Computed values

1. Zr2GaAl3 in R-3m: HSE06 minimum optical phonon frequency ω_min at the Γ point (imaginary modes negative) 117.5 1/cm
2. InGaSe2 in C2/c: HSE06 computed band-gap energy 0.9 eV
3. SnCaSr2Se4 in P2/m, no. 10: r2SCAN (remark: doubtful) conduction-band effective mass 0.32 m0
4. Zn4CdS4Se in I-4m2, no. 119: MS2 conduction-band effective mass 0.17 m0
5. SnSe2 in R-3m: r²SCAN+D3(BJ)-ATM average volume per atom 27 A^3/atom; vs experimental value: SnSe2 (P-3m1): volume = 25.74 Å³/atom (diffraction)
6. GeSn9 in R3m, no. 160, (0001) plane strained biaxially by +3%: HISS computed band-gap energy 0.0 eV
7. SbN2SeS in C2/m, no. 12: rVV10 density of states within about 0.4 eV of the Fermi energy 0.357 states/eV per atom, Hill shear modulus 6.86 GPa, E_Hill 18.08 GPa, enthalpy of mixing ΔH_mix from the C2/m end members SbN2Se2 and SbN2S2 0.019 meV per atom, isotropic Poisson ratio (VRH) 0.318
8. Pt2ZrS2Te4 in P3m1, no. 156: BEEF-vdW average volume per atom 26 A^3/atom
9. Ge4RuP4 in P1, no. 1: HSE06 average volume per atom 18 A^3/atom
10. TiMnTe4 in P-3m1, +2.25% shear strain between [11-20] and [0001]: rVV10 density of states within about 0.2 eV of the Fermi energy 0.629 states/eV per atom, spin polarization ratio near the Fermi energy -13.44 %, maximum site-projected spin moment 3.007 Bohr magnetons, strain energy Es 0.604 meV per atom, tangential stress 0.310 GPa
11. In2CuPd in P4/mmm, no. 123: PET-OMat-S (machine-learned potential) bulk modulus B 91 GPa
12. Na2LiInCl6 in R3: PBEsol Hill shear modulus 8.16 GPa, E_Hill 20.72 GPa, elastic stiffness c11 35.02 GPa, elastic stiffness c12 12.27 GPa, elastic stiffness c13 6.58 GPa, elastic stiffness c33 20.63 GPa